First-principles data

crystal, symmetry, system, method, remark, result, lab value
K4Cl3Br, "R-3m, no. 166", "(0001) in-plane biaxial strain of +3%, no out-of-plane cell relaxation", PBE+D3, -, hole eff. mass (directional harmonic avg.) 2.617 m_0; strain energy 6.156 meV per atom; average in-plane stress (tensile positive) 0.914 GPa, -
GeBiSb3Te7, "P3m1, no. 156", (0001) plane strained biaxially by -1.2%, rev-vdW-DF2, -, a 4.274 Å; cell length c 24.06 Å; volumetric mass density 6.718 g/cm3; mean NN distance 3.031 Å; shortest Sb–neighbor distance in the first coordination shell 3.014 Å; largest Sb–ligand distance in the first coordination shell 3.187 Å, -
ReNbTe4, "P3m1, no. 156", under an applied pressure of 1.5 GPa, rev-vdW-DF2, -, atomic volume 25.0 Å³/atom, -
SrVOF4, "Fdd2, no. 43", -, PBE+U, -, a 7.913 Å; cell parameter along the b axis 27.14 Å; cell length c 7.244 Å, -
Cu2CoPtAl4, Cmmm, -, MACE-MPA-0 (machine-learned potential), doubtful: it relaxed to a cell whose proportions differ from the given one's by over 8%, bulk modulus B_0 156 GPa, -
In6GaAlN8, "P3m1, no. 156", -, DFT (PBE), doubtful: it includes the strain energy of another functional's geometry, formation enthalpy -0.11 eV atom⁻¹, -
zinc silicon nitride (ZnSiN2), "R3m, no. 160", "(0001) in-plane biaxial strain of -3%, no out-of-plane cell relaxation", CHGNet 0.3.0 (machine-learned potential), -, strain energy 25.68 meV per atom; average in-plane stress (tensile positive) -14.10 GPa, -
Co22CdB6, "Fm-3m, no. 225", -, DFT (PBE), -, maximum spin magnetic moment on a single atom 1.960 Bohr magnetons, -
InB3N2As2, "R3m, no. 160", at the lattice parameters of GaB3N2As2, DFT (PBEsol), -, mean NN distance 1.830 Å; average nearest-neighbor distance at the 4-coordinate In site 2.057 Å, -
bcc vanadium, -, -, DFT (PBE), -, DOS within ~0.2 eV of E_F 1.788 states/eV per atom; mean Fermi velocity ⟨v_F⟩ 3.909 10⁵ m/s; Hill-averaged shear modulus G_H 34.97 GPa; isotropic Young's modulus in the Voigt–Reuss–Hill (VRH) scheme 98.62 GPa; elastic stiffness constant C11 267.8 GPa; elastic stiffness constant C12 140.5 GPa, "shear modulus 46.7 GPa (A2), Young's modulus 125 GPa, C11 228.7 GPa (bcc, 298 K), C12 120 GPa (298 K, ultrasonic pulse superposition)"
CdCo3O4, Pm, -, DFT (PBE), not the ground state, atomic volume 12.9 Å³/atom, -
wurtzite indium(III) nitride, -, -, MACE-MPA-0 (machine-learned potential), without LO-TO splitting, maximum zone-center phonon frequency (no LO-TO splitting) 550 cm^-1, "InN (F-43m): highest zone-centre phonon 457 cm⁻¹ (film, Raman scattering)"
delta′-niobium mononitride, "P63/mmc, no. 194", -, DFT (PBE), -, a 2.982 Å; cell length c 5.563 Å; volumetric mass density 8.286 g/cm3; mean NN distance 2.213 Å, "a = 2.968, c = 5.535 Å (δ (NbN II), hexagonal, X-ray powder diffraction); NbN (cubic, Fm-3m): density 8.47 g/cm³ (298 K)"
Mn3Pt, "P-4m2, no. 115", -, SevenNet-l3i5 (machine-learned potential), doubtful, formation enthalpy -0.03 eV atom⁻¹, -
half-Heusler HfNiSi, -, (001) plane strained biaxially by -1.5%, DFT (PBEsol), -, hole eff. mass (directional harmonic avg.) 0.683 m_0; strain energy 7.513 meV per atom; average in-plane stress (tensile positive) -5.157 GPa, -
Ca4GdAu2, "P-1, no. 2", -, PBE+U, -, atomic volume 31.5 Å³/atom, -